First-principles data

r²SCAN predicts that RbK2ReO4 (I-4) (+1.6% biaxial strain in the (001) plane) has an energy relative to the unstrained cell of 2.225 meV/atom and a mean in-plane stress, positive in tension of 1.138 GPa.
r²SCAN predicts that CsAuSe2O8 (P-1) has a formation energy of -0.79 eV/atom.
LDA predicts that AgCd2AlTe4 (I-42m) (+3% biaxial strain in the (001) plane) has an energy relative to the unstrained cell of 7.697 meV/atom and a mean in-plane stress, positive in tension of 1.335 GPa.
LDA predicts that Ir5GaAl4 (P4/mmm) has a theoretical band gap of 0.00 eV.
HSE predicts that ZrAuGaSn (P-1) has a density of states within about 0.4 eV of the Fermi level of 0.336 states/eV per atom.
HSE gives Ti4MoCu3 (P4/mmm) a magnetic moment of 0.30 μB/atom.
r²SCAN predicts that GaAl4Sb5 (R3m) has a volume of 29.3 Å³/atom.
GGA-PBEsol predicts that Cs2Ac2Se3S (Pm) has a transverse speed of sound in a polycrystal of 1.776 km/s and an elastic Debye temperature of 177.5 K.
rVV10 gives BaTaNbO6 (Cm) (+1.5% uniaxial strain along [001], other dimensions held) a theoretical smallest direct gap of 3.744 eV.
GGA-PBEsol predicts that Zn5Hg3S8 (P3m1) has a lowest optical phonon at the zone centre (negative if imaginary) of 19.02 cm⁻¹.
GGA-PBEsol predicts that ScNi5 (F-43m) (-0.8% biaxial strain in the (111) plane) has a lowest optical phonon at the zone centre (negative if imaginary) of 97.37 cm⁻¹.
PET-OMat-S (machine-learned potential) gives Hf2ZrLiN (P4/mmm) a bulk modulus of 126 GPa.
GGA-PBEsol predicts that c-BP (-1.6% uniaxial strain along [001]) has an energy relative to the unstrained cell of 2.919 meV/atom and a uniaxial stress, positive in tension of -5.029 GPa.
GGA-PBEsol gives Sc2VPd3 (P2/m) a volume of 16.4 Å³/atom.
PET-MAD-S 1.6 (machine-learned potential) predicts that CsRbCaCl4 (I4mm) has a volume of 34.6 Å³/atom.
r²SCAN gives PbSi4C (Imm2) a formation energy of 0.48 eV/atom.
PBEsol+SOC gives SnPo (F-43m) a volume of 47.1 Å³/atom.
MACE-MPA-0 (machine-learned potential) predicts that CdHg2SnTe4 (I-4) (remark: doubtful: the cell is unstable against strain in DFT) has an elastic constant C11 of 40.60 GPa, an elastic constant C12 of 33.03 GPa, an elastic constant C13 of 32.39 GPa, an elastic constant C33 of 40.02 GPa and an elastic constant C44 of -8.86 GPa.
HSE06+BSE gives MgAs2O6 (P-31m) (-2.4% uniaxial strain along [11-20], other dimensions held) a refractive index at 589 nm with excitons of 1.897.
SCAN gives ZnPdAu6 (I4/mmm) a theoretical band gap of 0.00 eV.
GGA-PBEsol predicts that GeSn6C (P3m1) (+1.2% biaxial strain in the (0001) plane) has a lowest optical phonon at the zone centre (negative if imaginary) of 24.13 cm⁻¹.
Experimentally, PdF3 (R-3c) has a volume of 12.78 Å³/atom (diffraction). MACE-MPA-0 (machine-learned potential) gives PdF3 (R-3c) a volume of 14.6 Å³/atom.
HSE03+SOC predicts that MgTaPt2 (P4/mmm) has a density of states within about 0.2 eV of the Fermi level of 0.308 states/eV per atom and a mean Fermi velocity of 6.999 10⁵ m/s.
rVV10 predicts that W4S5Se3 (Pm) has a formation energy of -0.62 eV/atom.